Simulation summary

Ga1 Nb2 Ti1 (P42/mmc)
functional: a learned potential, harmonic, on a structure that the potential relaxed and DFT didn't
frequency of the softest zone-centre optic mode with a machine-learning interatomic potential (negative when imaginary): -30 cm⁻¹
ω_max(Γ) (MLIP, no LO-TO splitting): 314 cm⁻¹
lowest cell-doubling zone-boundary phonon frequency (MLIP, imaginary modes shown as negative): -45 cm⁻¹
MLIP minimum phonon frequency ω_min (negative if imaginary, otherwise 0): -45 cm⁻¹
highest phonon frequency from a machine-learned interatomic potential: 314 cm⁻¹

H4 O3 Zn1 (P1)
functional: a learned potential, harmonic, on a structure that the potential relaxed and DFT didn't
frequency of the softest zone-centre optic mode with a machine-learning interatomic potential (negative when imaginary): 76 cm⁻¹
ω_max(Γ) (MLIP, no LO-TO splitting): 3780 cm⁻¹
lowest cell-doubling zone-boundary phonon frequency (MLIP, imaginary modes shown as negative): 37 cm⁻¹
MLIP minimum phonon frequency ω_min (negative if imaginary, otherwise 0): 0 cm⁻¹
highest phonon frequency from a machine-learned interatomic potential: 3783 cm⁻¹
⟨ω_ph⟩ (ML potential): 1043 cm⁻¹

In1 P1 Sc2 (P63/mmc), at: M
functional: a learned potential, harmonic, on a structure that the potential relaxed and DFT didn't
frequency of the softest zone-centre optic mode with a machine-learning interatomic potential (negative when imaginary): 65 cm⁻¹
ω_max(Γ) (MLIP, no LO-TO splitting): 369 cm⁻¹
lowest cell-doubling zone-boundary phonon frequency (MLIP, imaginary modes shown as negative): 20 cm⁻¹
MLIP minimum phonon frequency ω_min (negative if imaginary, otherwise 0): 0 cm⁻¹
highest phonon frequency from a machine-learned interatomic potential: 378 cm⁻¹
⟨ω_ph⟩ (ML potential): 200 cm⁻¹

MnMoO4 (I41/a)
functional: a learned potential, harmonic, on a structure that the potential relaxed and DFT didn't
frequency of the softest zone-centre optic mode with a machine-learning interatomic potential (negative when imaginary): 118 cm⁻¹
ω_max(Γ) (MLIP, no LO-TO splitting): 870 cm⁻¹
lowest cell-doubling zone-boundary phonon frequency (MLIP, imaginary modes shown as negative): 46 cm⁻¹
MLIP minimum phonon frequency ω_min (negative if imaginary, otherwise 0): 0 cm⁻¹
highest phonon frequency from a machine-learned interatomic potential: 902 cm⁻¹
⟨ω_ph⟩ (ML potential): 362 cm⁻¹
experiment: MnMoO4 (C2/m): highest zone-centre phonon = 944 cm⁻¹ (powder, Raman spectroscopy)

H4 Na2 Pd1 (I4/mmm)
functional: a learned potential, harmonic, on a structure that the potential relaxed and DFT didn't
frequency of the softest zone-centre optic mode with a machine-learning interatomic potential (negative when imaginary): 146 cm⁻¹
ω_max(Γ) (MLIP, no LO-TO splitting): 1926 cm⁻¹
lowest cell-doubling zone-boundary phonon frequency (MLIP, imaginary modes shown as negative): 50 cm⁻¹
MLIP minimum phonon frequency ω_min (negative if imaginary, otherwise 0): 0 cm⁻¹
highest phonon frequency from a machine-learned interatomic potential: 1934 cm⁻¹
⟨ω_ph⟩ (ML potential): 662 cm⁻¹

tantalum nitride (P-62m)
functional: a learned potential, harmonic, on a structure that the potential relaxed and DFT didn't
frequency of the softest zone-centre optic mode with a machine-learning interatomic potential (negative when imaginary): 149 cm⁻¹
ω_max(Γ) (MLIP, no LO-TO splitting): 706 cm⁻¹
lowest cell-doubling zone-boundary phonon frequency (MLIP, imaginary modes shown as negative): 105 cm⁻¹
MLIP minimum phonon frequency ω_min (negative if imaginary, otherwise 0): 0 cm⁻¹
highest phonon frequency from a machine-learned interatomic potential: 717 cm⁻¹
⟨ω_ph⟩ (ML potential): 405 cm⁻¹

Pt2 Ti1 Zr1 (Cm)
functional: a learned potential, harmonic, on a structure that the potential relaxed and DFT didn't
frequency of the softest zone-centre optic mode with a machine-learning interatomic potential (negative when imaginary): 11 cm⁻¹
ω_max(Γ) (MLIP, no LO-TO splitting): 244 cm⁻¹
lowest cell-doubling zone-boundary phonon frequency (MLIP, imaginary modes shown as negative): 14 cm⁻¹
MLIP minimum phonon frequency ω_min (negative if imaginary, otherwise 0): -10 cm⁻¹
highest phonon frequency from a machine-learned interatomic potential: 262 cm⁻¹

Li3 N3 Sr1 (P1)
functional: a learned potential, harmonic, on a structure that the potential relaxed and DFT didn't
frequency of the softest zone-centre optic mode with a machine-learning interatomic potential (negative when imaginary): 114 cm⁻¹
ω_max(Γ) (MLIP, no LO-TO splitting): 1426 cm⁻¹
lowest cell-doubling zone-boundary phonon frequency (MLIP, imaginary modes shown as negative): 5 cm⁻¹
MLIP minimum phonon frequency ω_min (negative if imaginary, otherwise 0): 0 cm⁻¹
highest phonon frequency from a machine-learned interatomic potential: 1426 cm⁻¹
⟨ω_ph⟩ (ML potential): 362 cm⁻¹

Fe2 K1 Na1 O8 P2 (P21/m)
functional: a learned potential, harmonic, on a structure that the potential relaxed and DFT didn't
frequency of the softest zone-centre optic mode with a machine-learning interatomic potential (negative when imaginary): -51 cm⁻¹
ω_max(Γ) (MLIP, no LO-TO splitting): 1119 cm⁻¹
lowest cell-doubling zone-boundary phonon frequency (MLIP, imaginary modes shown as negative): -72 cm⁻¹
MLIP minimum phonon frequency ω_min (negative if imaginary, otherwise 0): -72 cm⁻¹
highest phonon frequency from a machine-learned interatomic potential: 1154 cm⁻¹

F6 Fe1 La1 (R-3)
functional: a learned potential, harmonic, on a structure that the potential relaxed and DFT didn't
frequency of the softest zone-centre optic mode with a machine-learning interatomic potential (negative when imaginary): 110 cm⁻¹
ω_max(Γ) (MLIP, no LO-TO splitting): 581 cm⁻¹
lowest cell-doubling zone-boundary phonon frequency (MLIP, imaginary modes shown as negative): 73 cm⁻¹
MLIP minimum phonon frequency ω_min (negative if imaginary, otherwise 0): 0 cm⁻¹
highest phonon frequency from a machine-learned interatomic potential: 610 cm⁻¹
⟨ω_ph⟩ (ML potential): 280 cm⁻¹

Fe2 K1 Na2 O12 P3 Sr1 (C2/c)
functional: a learned potential, harmonic, on a structure that the potential relaxed and DFT didn't
frequency of the softest zone-centre optic mode with a machine-learning interatomic potential (negative when imaginary): 49 cm⁻¹
ω_max(Γ) (MLIP, no LO-TO splitting): 1155 cm⁻¹
lowest cell-doubling zone-boundary phonon frequency (MLIP, imaginary modes shown as negative): 26 cm⁻¹
MLIP minimum phonon frequency ω_min (negative if imaginary, otherwise 0): 0 cm⁻¹
highest phonon frequency from a machine-learned interatomic potential: 1179 cm⁻¹
⟨ω_ph⟩ (ML potential): 420 cm⁻¹

B1 Ba1 O5 Ta1 (Pm)
functional: a learned potential, harmonic, on a structure that the potential relaxed and DFT didn't
frequency of the softest zone-centre optic mode with a machine-learning interatomic potential (negative when imaginary): 66 cm⁻¹
ω_max(Γ) (MLIP, no LO-TO splitting): 1344 cm⁻¹
lowest cell-doubling zone-boundary phonon frequency (MLIP, imaginary modes shown as negative): -34 cm⁻¹
MLIP minimum phonon frequency ω_min (negative if imaginary, otherwise 0): -34 cm⁻¹
highest phonon frequency from a machine-learned interatomic potential: 1474 cm⁻¹

YZn12 (I4/mmm), element: Y
functional: a learned potential, harmonic, on a structure that the potential relaxed and DFT didn't
frequency of the softest zone-centre optic mode with a machine-learning interatomic potential (negative when imaginary): 69 cm⁻¹
ω_max(Γ) (MLIP, no LO-TO splitting): 258 cm⁻¹
lowest cell-doubling zone-boundary phonon frequency (MLIP, imaginary modes shown as negative): 52 cm⁻¹
MLIP minimum phonon frequency ω_min (negative if imaginary, otherwise 0): 0 cm⁻¹
highest phonon frequency from a machine-learned interatomic potential: 277 cm⁻¹
⟨ω_ph⟩ (ML potential): 133 cm⁻¹

(SF3)(BF4) (P63mc)
functional: a learned potential, harmonic, on a structure that the potential relaxed and DFT didn't
frequency of the softest zone-centre optic mode with a machine-learning interatomic potential (negative when imaginary): 14 cm⁻¹
ω_max(Γ) (MLIP, no LO-TO splitting): 1203 cm⁻¹
lowest cell-doubling zone-boundary phonon frequency (MLIP, imaginary modes shown as negative): -3 cm⁻¹
highest phonon frequency from a machine-learned interatomic potential: 1211 cm⁻¹

Ba2 Bi1 Cd1 O6 (Fm-3m)
functional: a learned potential, harmonic, on a structure that the potential relaxed and DFT didn't
frequency of the softest zone-centre optic mode with a machine-learning interatomic potential (negative when imaginary): -91 cm⁻¹
ω_max(Γ) (MLIP, no LO-TO splitting): 665 cm⁻¹
lowest cell-doubling zone-boundary phonon frequency (MLIP, imaginary modes shown as negative): -58 cm⁻¹
MLIP minimum phonon frequency ω_min (negative if imaginary, otherwise 0): -91 cm⁻¹
highest phonon frequency from a machine-learned interatomic potential: 667 cm⁻¹
MLIP frequency of the octahedral tilting mode (imaginary modes shown as negative): -91 cm⁻¹

Ga4 K3 Na1 O8 (Pca21)
functional: a learned potential, harmonic, on a structure that the potential relaxed and DFT didn't
frequency of the softest zone-centre optic mode with a machine-learning interatomic potential (negative when imaginary): 46 cm⁻¹
ω_max(Γ) (MLIP, no LO-TO splitting): 809 cm⁻¹
lowest cell-doubling zone-boundary phonon frequency (MLIP, imaginary modes shown as negative): 35 cm⁻¹
MLIP minimum phonon frequency ω_min (negative if imaginary, otherwise 0): 0 cm⁻¹
highest phonon frequency from a machine-learned interatomic potential: 809 cm⁻¹
⟨ω_ph⟩ (ML potential): 323 cm⁻¹